First-principles data

| formula | space group | case | theory | remark | result | observed |
|---|---|---|---|---|---|---|
| Eu$_2$IrGa$_3$ | P6$_3$/mmc, #194 | - | r2SCAN | - | electric field gradient (EFG) V$_{zz}$ at iridium nuclei -4.85 ×10²¹ V/m²; asymmetry parameter η of the Ir EFG tensor 0.34 | - |
| 3R-MoS2 | R3m | F on S's site, site 3a at 0 0 0.42 | HSE06 | - | ε(0/+1) − E$_v$ 0.51 eV; E$_c$ − ε(0/+1) 0.77 eV | - |
| 15R-BaMnO3 | R-3m | - | r2SCAN | - | antiferromagnetic transition temperature 166 K; mean-field transition temperature T$_{MF}$ 405 K; T$_{CW}$ -406 K; fastest spin-wave speed 23 km/s | Néel temperature = 230 K (roughly, from the magnetisation, on a polycrystal) |
| Al4TiO8 | C2/m | interstitial O, in the growth that favours it most | r²SCAN with HSE06 band edges | - | E$_f$(q = +2, E$_F$ = E$_{VBM}$) 0.94 eV | - |
| Ba5Sr2 | C2/m | - | r2SCAN | - | average volume per atom 62.9 Å³/atom | - |
| Sr$_5$TaN$_4$F$_2$ | Amm2, #38 | - | r2SCAN | - | 5d orbital population per Ta atom (occupied states) 2.9; occupied Ta 5d band center relative to the valence band maximum -3.95 eV; 2p orbital population per N atom (occupied states) 4.6; occupied N 2p band center relative to the valence band maximum -3.05 eV; 2p orbital population per F atom (occupied states) 5.8; occupied F 2p band center relative to the valence band maximum -7.65 eV | - |
| SrAu2Zn6 | P4/mmm | 197Au Mössbauer spectrum | r2SCAN | - | ΔE$_Q$(Au) -1.63 mm/s; electric field gradient (EFG) V$_{zz}$ at gold nuclei -15.4 ×10²¹ V/m²; asymmetry parameter η of the Au EFG tensor 0.00 | - |
| Cs$_2$PbCl$_6$ | Fm$\bar{3}$m, #225 | valence-band holes | HSE06 + spin-orbit coupling | - | Seebeck coefficient S at T = 300 K and doping concentration 1e+18 cm⁻³ 759 uV/K; Seebeck coefficient S at T = 300 K and doping concentration 1e+19 cm⁻³ 561 uV/K; Seebeck coefficient S at T = 300 K and doping concentration 1e+20 cm⁻³ 365 uV/K; Seebeck coefficient S at T = 300 K and doping concentration 1e+21 cm⁻³ 183 uV/K | - |
| monoclinic ZrO2 | P21/c | Ca on Zr's site next to N on O's site | PBE0 | the host may rearrange around N_O(+3) | complex binding energy for Ca$_{\mathrm{Zr}}^{-2}$ + N$_{\mathrm{O}}^{+3}$ -> (Ca$_{\mathrm{Zr}}$-N$_{\mathrm{O}}$)$^{+1}$ (positive = bound) 2.09 eV | - |
| Rb$_2$TiSeS$_2$ | Cmcm, #63 | - | r²SCAN+rVV10 shifted to the HSE06 gap | - | absorption coefficient at 589 nm from direct transitions 2.9 per μm | - |
| monoclinic ZnAs$_2$(100)/antiperovskite Sr$_3$BiN(110) junction | - | - | r²SCAN+rVV10 with HSE06 band edges | this method missed its lab check | band offset VBM(ZnAs$_2$) − VBM(Sr$_3$BiN) -0.62 eV | - |
| Na4IrSbO6 | C2 | Mössbauer signal from 193Ir nuclei | r2SCAN | - | ΔE$_Q$(Ir) 0.11 mm/s; electric field gradient (EFG) V$_{zz}$ at iridium nuclei 0.74 ×10²¹ V/m²; asymmetry parameter η of the Ir EFG tensor 0.03 | - |
| SrNb$_2$O$_6$ | P2$_1$/c, #14 | fluorine at the oxygen position (F$_{\mathrm{O}}$), site 4e at 0.25 0.14 0.37, in the growth that favours it most | r²SCAN with HSE06 band edges | further charges may be stable | defect formation energy at mid-gap -1.51 eV | - |
| Hf$_4$CrZn$_3$ | P4/mmm, #123 | - | r2SCAN | - | T$_C$ 346 K; mean-field transition temperature T$_{MF}$ 609 K; T$_{CW}$ 609 K; magnon band width 433 meV | - |
| ikunolite (Bi4S3) | R-3m | - | r²SCAN+rVV10 | - | density of states at the Fermi level with spin-orbit coupling 0.07 per eV per atom | - |
| D022 NbGa$_3$(001)/monoclinic B$_4$C(010) | - | - | r²SCAN+rVV10 | - | interfacial dipole -0.44 eV | - |
| sillenite Bi$_{12}$GeO$_{20}$(100)/β-TeO$_3$(01$\bar{1}$2) junction | - | - | r²SCAN+rVV10 with HSE06 band edges | this method missed its lab check | band offset CBM(Bi$_{12}$GeO$_{20}$) − CBM(TeO$_3$) 2.57 eV | - |
| amorphous HfO2 | - | Fe on Hf's site, mean over sites | r2SCAN | the same calculation in HSE06 failed its lab check; a learned potential made the glass | ε(−1/0) − E$_v$ 1.07 eV; ε(−2/−1) − E$_v$ 2.95 eV; ε(−3/−2) − E$_v$ 4.51 eV | - |
| Zr$_2$Rh$_3$Au | P$\bar{3}$m1, #164 | 197Au Mössbauer spectrum | r2SCAN | - | ΔE$_Q$(Au) -0.65 mm/s; electric field gradient (EFG) V$_{zz}$ at gold nuclei -6.10 ×10²¹ V/m²; asymmetry parameter η of the Au EFG tensor 0.00 | - |
| benitoite (BaTiSi$_3$O$_9$) | - | neutral silicon vacancy (V$_{\mathrm{Si}}$), Si-rich | r2SCAN | - | E$_f$ (unrelaxed) 16.10 eV; total magnetic moment change ΔM 2 μB | - |
| hexagonal CaIn$_2$P$_2$(0001)/cubic Ge(111) | - | - | r²SCAN+rVV10 | - | work of separation per unit area 2.60 J m-2; interfacial dipole -0.45 eV | - |
| MgPt3Ga2 | P6/mmm | - | r2SCAN | - | electric field gradient (EFG) V$_{zz}$ at platinum nuclei 16.8 ×10²¹ V/m²; asymmetry parameter η of the Pt EFG tensor 0.81 | - |
| TaN on Ga2AsP(001) | - | - | r2SCAN | - | interfacial energy 0.44 J m-2 | - |
| Ba$_4$O$_3$ | P$\bar{4}$3m, #215 | oxygen vacancy (V$_{\mathrm{O}}$) | r²SCAN+rVV10 with HSE06 band edges | further charges may be stable | ε(−1/0) − E$_v$ 0.20 eV; E$_c$ − ε(−1/0) 0.25 eV | - |
| LaIrPH | P4/nmm, #129 | 193Ir Mössbauer spectrum | r2SCAN | - | ΔE$_Q$(Ir) -1.31 mm/s; electric field gradient (EFG) V$_{zz}$ at iridium nuclei -8.46 ×10²¹ V/m²; asymmetry parameter η of the Ir EFG tensor 0.00 | - |
| NiIr2Zn8 | Immm | 193Ir Mössbauer spectrum | r2SCAN | - | ΔE$_Q$(Ir) 3.10 mm/s; electric field gradient (EFG) V$_{zz}$ at iridium nuclei 17.4 ×10²¹ V/m²; asymmetry parameter η of the Ir EFG tensor 1 | - |
| Cu$_2$HfTe$_3$ | C2/m, #12 | tellurium vacancy (V$_{\mathrm{Te}}$), site 4i at 0.42 0 0.64 | HSE06 | further charges may be stable | ε(0/+2) − E$_v$ 0.23 eV; E$_c$ − ε(0/+2) 0.32 eV | - |
| Ca$_7$Cu$_3$ | P6$_3$mc, #186 | - | r2SCAN | - | electron population outside the atomic regions per formula unit 0.15 | - |
| CaAg$_2$InF$_8$ | P2/m, #10 | - | r2SCAN | - | magnon stiffness 90 meV Å²; A$_{exch}$ 0.23 pJ/m | - |
| a-Al$_2$O$_3$ on top of Ga$_2$AsP | - | - | r2SCAN | a learned potential made the glass; this method failed its lab check | dielectric layer mass density 3.015 g/cm³; electronic contribution to the insulator's dielectric constant 2.713 | - |
| HfS$_2$ | R$\bar{3}$m, #166 | gadolinium at the hafnium position (Gd$_{\mathrm{Hf}}$), in the growth that favours it most | r²SCAN+rVV10 with HSE06 band edges | - | defect formation energy at mid-gap 1.20 eV | - |
| BaLaAgTeS$_2$ | Cmcm, #63 | - | r²SCAN+rVV10 and r²SCAN | - | m*$_{pol}$ (electron) 1.8 m₀ | - |